| crystal | space group | method | cell volume per atom [Å³ per atom] | lab value |
|---|---|---|---|---|
| Hg3CdS4 | I-42m | r2SCAN+rVV10 | 25.4 | - |
| C₂Hf₂MgN₂Zr | I4/mmm | r2SCAN | 12.0 | - |
| Ge₆La₂Pd | Cmce | r2SCAN | 21.7 | - |
| Ag₅Au₂In₅O₄₈S₁₂ | P1̄ | HSE06 | 15.4 | - |
| Al₁₁F₂KO₁₆ | R3̄m | r2SCAN | 10.7 | - |
| AsN₂Zr₂ | P3̄m1 | r2SCAN | 15.6 | - |
| AgIn₂O₄Rb | P6₃/mmc | r2SCAN | 15.2 | - |
| As₂CsIr₄Mn₆ | I4/mmm | r2SCAN | 17.9 | - |
| LaRhSe₃ | Pnma | r2SCAN+rVV10 | 22.0 | - |
| CuLuS₃Sr | Cmcm | r2SCAN | 21.1 | volume 21.15 Å³/atom (298 K, diffraction) |
| rocksalt SnTe | Fm3̄m | r2SCAN | 32.3 | volume 31.11 Å³/atom (diffraction) |
| AlLiSb₂Se₂Sr₃ | P2/m | r2SCAN+rVV10 | 28.9 | - |
| Cs₂DyLuS₂Se₂ | Pm | r2SCAN+rVV10 | 29.5 | - |
| Mn₅Si₂ | P4₁2₁2 | r2SCAN | 12.8 | volume 12.35 Å³/atom (diffraction) |
| O₃PtSe | P2₁/m | HSE06+D3 | 14.5 | - |
| Co₄CsGe₃ | P4/mmm | r2SCAN+rVV10 | 18.8 | - |
| Au₇Hg | R3̄m | r2SCAN | 18.1 | - |
| AuZnZr | P6₃/mmc | r2SCAN | 17.5 | - |
| AgBBeCdS₄ | I4̄ | r2SCAN+rVV10 | 17.4 | - |
| Sr16AuZr7O32 | P-1 | r2SCAN0 | 15.1 | - |
| AgBi₂Ca | P4/nmm | r2SCAN+rVV10 | 26.7 | - |
| NiPdSi | P4/nmm | r2SCAN | 13.7 | - |
| Pd₂Rh₄Ru | R3̄m | PBEsol | 13.8 | - |
| NaHTeOF6 | P1 | r2SCAN+rVV10 | 14.0 | - |